Calculated properties

Co2NiSi3P6 (space group C2) was studied in DFT-HSE06, where its maximum zone-centre vibrational frequency of the computational cell equals 570.4 cm⁻¹ and its alloy formation enthalpy from the P-4m2 parent compounds NiSiP<sub>2</sub> and CoSiP<sub>2</sub> equals -19.28 meV atom⁻¹. RhCuO<sub>2</sub> (space group C2/m, no. 12) was studied in DFT-PBEsol, where its bulk elastic modulus equals 187 GPa. Within HSE06+D3(BJ), Hf3S4Se2 (space group Cm) (remark: doubtful) is found to have a CBM effective mass of 0.54 m₀. Within PET-OMAD-S (machine-learned potential), SnHgPb<sub>3</sub>Te<sub>5</sub> (space group R3m, no. 160) is found to have a lowest optical phonon frequency at Γ (imaginary shown as negative) of 28.73 cm⁻¹. BaSrNb2O6 (space group Fm-3m) was studied in DFT-PBEsol (remark: doubtful: the cell and its end members may not have kept one structure), where its alloy formation enthalpy from the Pm-3m parent compounds BaNbO<sub>3</sub> and SrNbO<sub>3</sub> equals 3.074 meV atom⁻¹. Within mBEEF, C11b Cr2Al (space group I4/mmm) is found to have a N(E) within ~0.2 eV of E<sub>F</sub> of 0.685 states/eV per atom and a mean Fermi speed of 3.418 10⁵ m/s. Within DFT-r2SCAN, InCu<sub>5</sub>P (space group P4/mmm, no. 123) is found to have an enthalpy of formation of 0.0 eV/atom. Within HISS, Pb<sub>4</sub>S<sub>2</sub>SeTe (space group I-4m2, no. 119) (at a pressure of 0.5 GPa) is found to have a calculated direct gap E<sub>g</sub>,dir of 0.554 eV. InZnLa<sub>2</sub> (space group Pmm2, no. 25) was studied in BLYP, where its N(E) within ~0.2 eV of E<sub>F</sub> equals 0.926 states/eV per atom and its mean Fermi speed equals 2.419 10⁵ m/s. Within SCAN, Co<sub>2</sub>IrTi (space group P4/mmm, no. 123) is found to have a N(E) within ~0.2 eV of E<sub>F</sub> of 0.854 states/eV per atom and a mean Fermi speed of 3.424 10⁵ m/s. Within DFT-PBEsol, Mg<sub>2</sub>SrPAs (space group I4mm, no. 107) is found to have a lowest optical phonon frequency at Γ (imaginary shown as negative) of 56.03 cm⁻¹. CsH<sub>2</sub>I (space group Pmmn, no. 59) was studied in MS2, where its calculated direct gap E<sub>g</sub>,dir equals 4.851 eV. Within PET-OMAD-S (machine-learned potential), YIn<sub>2</sub>Sc<sub>3</sub>N<sub>6</sub> (space group P2/m, no. 10) (remark: without LO-TO splitting) is found to have a highest optical phonon frequency at Γ of 634 cm⁻¹. Within DFT-r2SCAN, MoNaCsCl<sub>6</sub> (space group P312, no. 149) (+2.4% (0001) biaxial strain) is found to have a lowest optical phonon frequency at Γ (imaginary shown as negative) of 19.33 cm⁻¹. Within MS-B86bl, Au<sub>2</sub>B (space group P6<sub>3</sub>/mmc, no. 194) is found to have a V/N of 14 Å^3/atom. AlMoB<sub>4</sub> (space group P6/mmm, no. 191) (uniaxially strained by -1.6% along [1-100]) was studied in PET-OMat-S (machine-learned potential), where its lowest optical phonon frequency at Γ (imaginary shown as negative) equals 145.3 cm⁻¹. PdRu (space group P4/nmm, no. 129) was studied in DFT-HSE06, where its calculated bandgap equals 0.0 eV. TaGaO<sub>4</sub> (space group Cmmm, no. 65) ([100] axis strained by +3%, remaining dimensions unchanged) was studied in DD-r2SCANH, where its calculated bandgap equals 4.0 eV. Experimentally, unstrained TaGaO4 (P2/c) has a band gap of 4.61 eV (powder, diffuse reflectance). Within SCAN+rVV10, NiHf<sub>2</sub> (space group I4/mcm, no. 140) is found to have a calculated bandgap of 0.0 eV. In the lab, it shows a band gap of 0 eV (C16, a metal, no gap). Within DFT-PBEsol, LaGa2 (space group I41/amd) is found to have a V/N of 23 Å^3/atom. In the lab, LaGa2 (P6/mmm) shows a volume of 23.71 Å³/atom (diffraction). Al<sub>2</sub>STe<sub>2</sub> (space group I4<sub>1</sub>md, no. 109) was studied in DFT-PBEsol, where its hole conductivity effective mass (directional harmonic mean) equals 0.330 m₀. Within DFT-PBEsol, ZnAu<sub>2</sub>AlBa (space group I-4m2, no. 119) is found to have an intrinsic resistivity at 300 K of 28 μΩ·cm. TiTaCr4 (space group F-43m) was studied in DFT-HSE06, where its VRH Poisson's ratio equals 0.348, its aggregate compressional wave velocity V<sub>P</sub> equals 6.354 km s⁻¹, its transverse wave speed c<sub>T</sub> in a polycrystalline solid equals 3.064 km s⁻¹ and its Debye temperature from elastic constants equals 434.0 K. Within SevenNet-l3i5 (machine-learned potential), wadsleyite (Mg<sub>2</sub>SiO<sub>4</sub>) is found to have an enthalpy of formation of -2.8 eV/atom. Experiment gives it a formation enthalpy of -2142 kJ/mol (β, 298 K, assessed from calorimetry and phase equilibria). Within LAK, Pd<sub>6</sub>WMg (space group P4/mmm, no. 123) is found to have an enthalpy of formation of -0.2 eV/atom. Within DFT (LDA), CuAuCa<sub>2</sub>P<sub>2</sub> (space group P-6m2, no. 187) (remark: doubtful: it includes the strain energy of another functional's geometry) is found to have an enthalpy of formation of -0.9 eV/atom. Within r2SCAN+D3(BJ), ordered WS<sub>1.5</sub>Se<sub>0.5</sub> (space group P3m1, no. 156) is found to have a V/N of 19 Å^3/atom. Within DFT-PBEsol, AgPt<sub>4</sub>Sr (space group F-43m, no. 216) is found to have a calculated bandgap of 0.0 eV. TlBa<sub>2</sub>SbO<sub>6</sub> (space group I4/m, no. 87) (at a pressure of 12 GPa) was studied in DFT (LDA) (remark: without LO-TO splitting), where its highest optical phonon frequency at Γ equals 793 cm⁻¹. Al<sub>4</sub>BAs<sub>3</sub>Sb<sub>2</sub> (space group R3m, no. 160) was studied in PET-OMat-S (machine-learned potential), where its elastic modulus C<sub>44</sub> equals 28.51 GPa, its VRH Poisson's ratio equals 0.282, its empirical Vickers hardness estimate equals 4.614 GPa, its aggregate compressional wave velocity V<sub>P</sub> equals 5.008 km s⁻¹, its transverse wave speed c<sub>T</sub> in a polycrystalline solid equals 2.757 km s⁻¹ and its Debye temperature from elastic constants equals 316.1 K. AuCN (space group P6mm) was studied in PET-OMAD-S+D3(BJ) (machine-learned potential) (remark: doubtful: it relaxed to a cell whose proportions differ from the given one's by over 8%), where its lowest optical phonon frequency at Γ (imaginary shown as negative) equals 211.4 cm⁻¹. Within DFT-HSE06, Zn<sub>2</sub>CdS<sub>2</sub>Se (space group R3m, no. 160) is found to have a calculated bandgap of 1.8 eV.